Simulation summary

At the LDA level, Zr<sub>2</sub>GeSi<sub>3</sub>N<sub>8</sub> [Pm, #6] (remark: doubtful) shows a hole mass (harmonic mean over directions) of 1.509 m_e.
At the GGA-PBEsol level, TiPdSi<sub>2</sub> [Pmc2<sub>1</sub>, #26] shows a volume of 14 Å³/atom.
At the GGA-PBEsol level, substitutional S on the Br site in NaTiNBr [R3m, #160] (doped with 14.3% sulfur) shows a density of states within about 0.4 eV of the Fermi level of 0.429 states/eV per atom, a spin polarisation near the Fermi level of 9.47 %, a net spin moment of the cell of 1.326 μB and a largest spin moment on one atom of 0.250 μB.
At the rev-vdW-DF2 level, LuScS2 [P4/mmm] shows a density of states within about 0.4 eV of the Fermi level of 0.466 states/eV per atom, a highest zone-centre vibration of the computed cell of 322.8 cm⁻¹ and an energy of mixing from ScS and LuS in the Fm-3m structure of 4.867 meV/atom.
At the SevenNet-0 (machine-learned potential) level, SrPbF<sub>4</sub> (11-20) [R-3m, #166] (t<sub>film</sub> = 4.1 Å) shows a surface energy of 0.3 J/m2.
At the r2SCAN+D3(BJ) level, InAlO<sub>3</sub> [Cm, #8] shows a hole mass (harmonic mean over directions) of 2.788 m_e.
According to LDA, rock-salt calcium telluride (1 1 0) [Fm-3m, #225] (t<sub>film</sub> = 15.6 Å) has an ionization energy of 4.2 eV.
At the SevenNet-0 (machine-learned potential) level, YScTa<sub>2</sub>O<sub>8</sub> [P2, #3] shows a bulk modulus of 144 GPa.
According to r2SCAN+D3(BJ), a sheet of SnSSe [Cm] (2 layers) (remark: doubtful) has an electron affinity of 5.1 eV.
According to MACE-MPA-0 (machine-learned potential), TiSiCO<sub>6</sub> [P2, #3] has a volume of 14 Å³/atom.
According to GGA-PBEsol, In<sub>2</sub>AlP<sub>3</sub> (0 1 0) [Imm2, #44] (t<sub>film</sub> = 18.2 Å) has an ionization energy of 5.3 eV.
In the lab, SrO (Fm-3m) shows an electron affinity of 1 eV. According to GGA-PBE, the (110) surface of rock-salt SrO [Fm-3m] (9.0 Å film) has an electron affinity of 1.4 eV.
At the GGA-PBE level, Ba2ZrHfO6 [P4/mmm] shows a mean electron mass of 0.53 m_e.
Experiment gives SiO2 (amorphous) an electron affinity of 0.9 eV (300 K, approximate). At the LDA level, alpha-quartz silicon dioxide (0001) (t<sub>film</sub> = 5.5 Å) shows an electron affinity of 4.6 eV.
At the rev-vdW-DF2 level, Mo<sub>3</sub>Ag<sub>2</sub> (1 0 0) [C2/m, #12] (t<sub>film</sub> = 6.8 Å) shows a density of states within about 0.2 eV of the Fermi level of 1.112 states/eV per atom.
According to MACE-MPA-0 (machine-learned potential), Sc<sub>4</sub>AlInN<sub>6</sub> [Cm, #8] has an energy of formation of -1.4 eV/atom.
At the GGA-PBEsol level, a neutral O interstitial in cubic indium(III) nitride (32-atom simulation cell) shows a largest shift of a host atom of 0.569 Å.
At the GGA-PBE level, W<sub>2</sub>Si<sub>3</sub>Ge (0 1 0) [Amm2, #38] (t<sub>film</sub> = 9.2 Å) shows a mean distance to the nearest neighbour of 2.541 Å, a distance between the film's outermost nuclei of 7.523 Å and a shortest distance between two atoms of 2.494 Å.
According to GGA-PBEsol, substitutional Hg on the In site (next to 3 As and 1 P) in In<sub>5</sub>P<sub>2</sub>As<sub>3</sub> [Cm, #8] (sublattice concentration 1/15) (remark: doubtful: it includes the strain energy of another functional's geometry) has a substitution energy of 1.1 eV.
At the GGA-PBE level, Pb<sub>3</sub>S<sub>2</sub>Se (1 0 0) [Imm2, #44] (t<sub>film</sub> = 8.6 Å) shows an ionization energy of 4.8 eV.
At the PBE+D3(BJ) level, Al<sub>2</sub>NP (11-20) [R-3m, #166] (t<sub>film</sub> = 6.3 Å) shows a density of states within about 0.2 eV of the Fermi level of 0.143 states/eV per atom.
According to optB86b-vdW, a nanosheet of Mo<sub>2</sub>SSe<sub>3</sub> [P2<sub>1</sub>/m, #11] (N = 2 layers) (remark: doubtful) has a mean electron mass of 1.01 m_e.
At the SevenNet-0 (machine-learned potential) level, a neutral Ta vacancy in Ta<sub>3</sub>SiC<sub>4</sub> [P-43m, #215] (32-atom cell, μ<sub>i</sub> = μ<sub>i</sub>(pure element)) shows a defect formation energy of 4.6 eV.
At the GGA-PBE level, θ-aluminum oxide (1 0 0) (t<sub>film</sub> = 5.7 Å) shows an ionization energy of 7.2 eV.
According to GGA-PBE, neutral antisite Si on the Ge sublattice (3-fold site) in SnSi<sub>5</sub>C<sub>4</sub>Ge<sub>2</sub> [P3m1, #156] (36-atom simulation cell) has a density of states within about 0.4 eV of the Fermi level of 0.161 states/eV per atom.
At the LDA level, a neutral Zr vacancy in ZrTiS<sub>4</sub> [P-3m1, #164] ((0001)-oriented, in-plane biaxial strain of +1%, supercell size 24 atoms) (remark: doubtful: the moment doesn't fit the electron count, so bands are partly filled on this k-mesh) shows a net spin moment of the cell of 1.801 μB and a largest spin moment on one atom of 0.301 μB.
According to LDA, a nanosheet of CdCl2-type nickel(II) iodide (N = 4 layers) (remark: not the ground state) has a work function of 5.3 eV.
At the MACE-MPA-0 (machine-learned potential) level, a nanosheet of Hf<sub>4</sub>SeS<sub>3</sub>Te<sub>4</sub> [P3m1, #156] (1 monolayer) (remark: doubtful: it includes the strain energy of another functional's geometry) shows an energy of formation of -1.2 eV/atom.
Experimentally, Si (Fd-3m) has a volume of 20.02 Å³/atom (diffraction). According to r²SCAN, silicon-XII has a volume of 18 Å³/atom.
At the GGA-PBEsol level, Ga<sub>5</sub>AlP<sub>3</sub>As<sub>3</sub> [Pm, #6] shows a calculated widest gap near the Fermi level of 1.123 eV and a calculated gap between filled and empty levels of 1.123 eV.
At the GGA-PBE level, Co<sub>2</sub>Ag<sub>2</sub>SiGe<sub>3</sub> [Pm, #6] shows a density of states within about 0.4 eV of the Fermi level of 0.434 states/eV per atom.
According to optB88-vdW, ReRu<sub>3</sub> (0001) [P6<sub>3</sub>/mmc, #194] (t<sub>film</sub> = 6.4 Å) has a density of states within about 0.2 eV of the Fermi level of 0.774 states/eV per atom.